{"formula": "trigonal Cd2ZnSe3", "sg": "P3m1", "xc": "WC", "remark": "doubtful: it includes the strain energy of another functional's geometry", "ΔEf [eV per atom]": -0.58}
{"formula": "cubic gallium nitride", "xc": "GGA-PBE", "E − EWZ [meV atom⁻¹]": 5.31}
{"formula": "fluorite-type terbium dihydride", "case": "biaxially strained by -2.25% in the (111) plane, cell otherwise fixed", "xc": "GGA-PBEsol", "remark": "not the ground state", "average nearest-neighbour interatomic distance [Å]": 2.206, "shortest bond length from Tb to its first coordination sphere [Å]": 2.206, "maximum first-shell bond length around terbium [Å]": 2.220}
{"formula": "hexagonal Y4As2S3", "sg": "P-6m2", "xc": "r²SCAN", "remark": "without LO-TO splitting", "top zone-centre optical mode [cm⁻¹]": 376}
{"formula": "cubic perovskite cesium calcium fluoride", "xc": "GGA-PBEsol", "remark": "doubtful", "hole conductivity effective mass (directional harmonic mean) [m_0]": 3.429}
{"formula": "rhombohedral strontium subnitride", "sg": "R-3m", "case": "-0.5% uniaxial deformation along [0001]", "experiment": "unstrained Sr2N (R-3m): density 3.547 g/cm³ (X-ray); unstrained Sr2N (anti-CdCl2 type, R-3m): a = 3.857, c = 20.696 Å (neutron powder diffraction)", "xc": "GGA-PBEsol", "remark": "doubtful: the cell may not be fully relaxed", "a [Å]": 3.800, "density [g cm⁻³]": 3.667, "average nearest-neighbour interatomic distance [Å]": 2.582, "shortest bond length from N to its first coordination sphere [Å]": 2.582, "maximum first-shell bond length around nitrogen [Å]": 2.582, "average transverse strain [%]": 0.045}
{"formula": "MgB2HfO6", "sg": "R-3", "xc": "LDA", "ΔEf [eV per atom]": -3.16}
{"formula": "monoclinic Ta2NbVO10", "sg": "Pm", "case": "(100) biaxial strain, ε = +1%", "xc": "GGA-PBE", "remark": "doubtful", "average electron effective mass [m_0]": 3.23}
{"formula": "ordered In0.5Ga0.5Te", "case": "2D slab", "xc": "GGA-PBEsol", "remark": "doubtful", "CBM depth below vacuum [eV]": 3.90}
{"formula": "hexagonal NbMo3N4", "sg": "P-6m2", "case": "(10-10) biaxial strain, ε = -1%", "xc": "r²SCAN", "computed band gap Eg [eV]": 0.00}
{"formula": "tetragonal Rb2MgF4", "sg": "I4/mmm", "case": "lattice parameters set to K2MgF4 values", "xc": "PET-MAD-S 1.6 (machine-learned potential)", "bulk modulus B [GPa]": 79}
{"formula": "tetragonal iron", "sg": "I4/mmm", "case": "(100) biaxial strain, ε = -1%", "experiment": "unstrained Fe (Im-3m): volume 11.77 Å³/atom (300 K, diffraction)", "xc": "MEAM (force field)", "cell volume per atom [A^3/atom]": 11.6}